formula & space group & system & functional & remark & result & expt. \\
\hline
anti-CdI2-type Ti2O & P-3m1 & -2% uniaxial strain along [1-100] & DFT (PBEsol) & - & lowest optical phonon at the zone centre (negative if imaginary) 162.4 cm⁻¹ & - \\
In₄Co₄BiSb₃ & P4̄3m & +1% uniaxial strain along [110] & r2SCAN meta-GGA & - & density 8.847 g/cm³; mean distance to the nearest neighbour 2.655 Å; shortest distance from Bi to its first shell of neighbours 2.743 Å; longest distance from Bi to its first shell of neighbours 3.105 Å; mean transverse strain -0.322 % & - \\
WPtCd & P4/nmm & - & DFT (PBEsol) & - & bulk modulus 168 GPa & - \\
AgAlSnSe4 & I-4 & - & HSE06 hybrid DFT & - & computed smallest direct gap 2.102 eV & - \\
B2 NiAl & Pm-3m & +4.5% shear strain between [110] and [001] & DFT (PBEsol) & without LO-TO splitting & highest zone-center phonon frequency 336 cm⁻¹ & - \\
CaAuO₂ & C2/m & - & DFT (PBEsol) & - & mean electron effective mass 0.35 electron masses & - \\
Li6YLuP4 & C2/m & on the lattice of Li6YLuAs4 & HISS & - & computed smallest direct gap 1.269 eV & - \\
NaZn₂AlS₄ & I4̄2m & - & vdW-DF3-opt2 & without LO-TO splitting & highest zone-center phonon frequency 437 cm⁻¹ & - \\
CsKTl₂O₂ & Cm & - & MACE-MPA-0 (machine-learned potential) & - & formation energy -1.03 eV per atom & - \\
LiIn₃Sb₂Te₂ & P4̄m2 & - & r2SCAN meta-GGA & - & lowest optical phonon at the zone centre (negative if imaginary) 34.62 cm⁻¹ & - \\
V₄GaGeC₂ & P6̄m2 & - & r2SCAN meta-GGA & - & lattice constant a 2.960 Å; lattice constant c 12.39 Å; density 6.536 g/cm³; mean distance to the nearest neighbour 2.176 Å & - \\
YPt₃B & P4mm & - & HSE06 hybrid DFT & - & computed band gap 0.00 eV & - \\
Sn₄CO & P2/m & - & HSEsol & - & computed band gap 0.00 eV & - \\
delafossite CuGaO2 & R-3m & - & PET-OMat-S+D3(BJ) (machine-learned potential) & - & volume 11.1 Å³ per atom & volume 11.32 Å³/atom (diffraction) \\
K₂Cd₂OSe₂ & C2/m & - & SevenNet-0 (machine-learned potential) & without LO-TO splitting & highest zone-center phonon frequency 481 cm⁻¹ & - \\
PbZn₃Hg₂S₅Se & Cm & - & DFT (PBEsol) & - & lowest optical phonon at the zone centre (negative if imaginary) 19.79 cm⁻¹ & - \\